DFT results

| Crystal | Space group | System | Method | Remark | Result | observed |
|---|---|---|---|---|---|---|
| orthorhombic Li₂S₂O₇ | Pnma | - | r2SCAN meta-GGA | - | ρ 2.40 g/cc; energy relative to competing phases -44 meV/atom; E_coh 4.40 eV per atom | - |
| tetragonal Zn₂SiTe₄ | I4̄2m | - | HSE06 with spin-orbit coupling | - | HSE06 Rashba fraction of the CBM spin texture 0.00 %; single-axis share of the spin texture at the conduction band minimum in HSE06 50 %; overall single-axis fraction of the CBM spin texture (HSE06) 50 %; valence-band-edge valley splitting calculated with HSE06 0.000 meV; E_g^dir − E_g (HSE06+SOC) 0.57 eV | - |
| orthorhombic Ti₄Sn | Imma | - | r2SCAN meta-GGA | - | ρ 5.76 g/cc; energy relative to competing phases 40 meV/atom; E_coh 4.63 eV per atom; N(E_F) 0.72 per eV per atom | - |
| monoclinic Hf₂NiGa₃ | Cm | - | r2SCAN meta-GGA | - | shear modulus 76 GPa; Young modulus 194 GPa | - |
| Al6Ge5 | R-3c | - | r2SCAN+rVV10 | - | volume per atom 19.9 Å³/atom | - |
| monoclinic ZnSiAsP | Cc | - | r2SCAN+rVV10 | - | ρ 4.15 g/cc; energy relative to competing phases 3 meV/atom; E_coh 3.60 eV per atom | - |
| orthorhombic ZnTiN₂ | Pna2₁ | - | r2SCAN meta-GGA | - | net magnetic moment μ 0.00 μB per atom | - |
| cubic Cs₂LiBiF₆ | Fm3̄m | (111) slab | r2SCAN meta-GGA | - | VBM depth below vacuum 5.74 eV | - |
| rhombohedral Mg₂BN₂Br | R3̄m | - | HSE06 hybrid DFT | - | calculated E_g^dir 4.19 eV; calculated band gap with SOC 3.92 eV | - |
| monoclinic Li₂CaI₄ | C2/m | - | r2SCAN+rVV10 | - | calculated band gap E_g 4.22 eV | - |
| orthorhombic Dy₃NiSi₂ | Pnma | - | r2SCAN meta-GGA | 4f moments left out; the magnetic order is undecided | maximum magnetic moment on an individual atom 0.09 Bohr magnetons; spontaneous magnetization 0.08 T; Fermi-level spin polarization magnitude 11 % | - |
| tetragonal FePt₂Be | P4/mmm | (102) slab | r2SCAN meta-GGA | - | workfunction 5.10 eV | - |
| monoclinic PrEr₃S₆ | P2₁/m | U: 5, valence: 3, element: Pr | r2SCAN+U, with Pr³⁺ and U = 5 eV | with that U on Pr alone | energy position of the topmost occupied 4f state from r²SCAN+U -3.8 eV; energy position of the first unoccupied 4f state from r²SCAN+U 2.3 eV | - |
| rhombohedral Sc₆TeO₁₂ | R3̄ | (0001) slab | r2SCAN meta-GGA | - | VBM depth below vacuum 7.01 eV | - |
| Pr2Co3OsGe4 | P-4m2 | - | r2SCAN meta-GGA | - | volume per atom 17.3 Å³/atom | - |
| tetragonal Al₂SeS₂ | I4₁md | - | diffusion Monte Carlo on cohesion (with LDA's fixed nodes, against r2SCAN+rVV10) | - | ΔE_coh (DMC − DFT) -0.12 eV per atom | - |
| rhombohedral PtSnSi | R3̄m | - | r2SCAN+rVV10 | - | ΔH_f -0.43 eV per atom | - |
| orthorhombic Cd₂ZnS₃ | Cmc2₁ | light: lamp, lifetime: 1, gap: HSE06, bands: semilocal | HSE06, with r2SCAN's spin-orbit correction | - | calculated band-gap energy (E_g) in the PV cell 2.49 eV | - |
| Sc4NiAg3 | P4/mmm | - | r2SCAN meta-GGA | - | ΔH_f -0.30 eV per atom | - |
| rock-salt PbTe | - | - | r2SCAN+rVV10 | - | volume per atom 34.2 Å³/atom | volume 33.73 Å³/atom (diffraction) |
| orthorhombic CaHfO₃ | - | (010) slab | r2SCAN meta-GGA | - | E_surf 1.38 J m⁻² | - |
| monoclinic Ca₂Ir₂Si | C2/c | - | r2SCAN meta-GGA | - | net magnetic moment μ 0.00 μB per atom | - |
| monoclinic Ni₃Sb₂Te₂ | Cm | - | GGA-PBEsol | - | shear modulus 44 GPa; Young modulus 114.2 GPa | - |
| rhombohedral CaVO₂ | R3̄m | - | r2SCAN+U+rVV10 | - | maximum magnetic moment on an individual atom 2.19 Bohr magnetons; spontaneous magnetization 0.00 T; energy advantage of parallel spin alignment over the best alternative arrangement -137 meV per magnetic atom | - |
| orthorhombic Ca₂VO₄ | Pbam | - | spin-polarised G0W0 from HSE06 (with r2SCAN+U's spin-orbit coupling added) | - | CBM spin splitting (G0W0+SOC, HSE06 starting point) 0.51 eV; G0W0(HSE06) quasiparticle gap including SOC 3.72 eV; offset of the lowest unoccupied d level above the conduction band edge from HSE06-based G₀W₀ including spin-orbit coupling 0.00 eV | - |
| cubic CdSc₂O₄ | Fd3̄m | - | AFQMC on cohesion (against r2SCAN) | - | cohesive energy correction ΔE_coh from AFQMC -0.03 eV per atom | - |
| popovite (Cu₅O₂(AsO₄)₂) | - | - | r2SCAN+U+rVV10 | - | maximum magnetic moment on an individual atom 0.70 Bohr magnetons; spontaneous magnetization 0.00 T; energy advantage of parallel spin alignment over the best alternative arrangement -12 meV per magnetic atom | - |
| tetragonal MgCdZn₂Te₄ | I4̄ | light: lamp, lifetime: 1, gap: HSE06, bands: semilocal | a photovoltaic cell's simulation (drift-diffusion, with HSE06's gap and AMSET on r2SCAN's bands) | - | PV cell efficiency (lamp illumination) 19.8 %; V_oc under lamp light 1.06 V; J_sc/P_in under the lamp 230 mA/W; fill factor under lamp illumination 81 % | - |
| orthorhombic Si₂Se | Cmcm | - | r2SCAN+rVV10 | - | ρ 3.27 g/cc; energy relative to competing phases 53 meV/atom; E_coh 4.31 eV per atom; N(E_F) 0.01 per eV per atom | - |
| monoclinic Na₃InF₆ | P2₁/c | - | r2SCAN+rVV10 | - | net magnetic moment μ 0.00 μB per atom | - |
| monoclinic Mg₂Si₅N₈ | Cc | - | r2SCAN+rVV10 | - | ρ 2.99 g/cc; energy relative to competing phases 62 meV/atom; E_coh 5.73 eV per atom | - |
| triclinic FeMo₃S₄ | P1̄ | - | r2SCAN meta-GGA | - | ρ 5.77 g/cc; energy relative to competing phases 24 meV/atom; E_coh 4.87 eV per atom | - |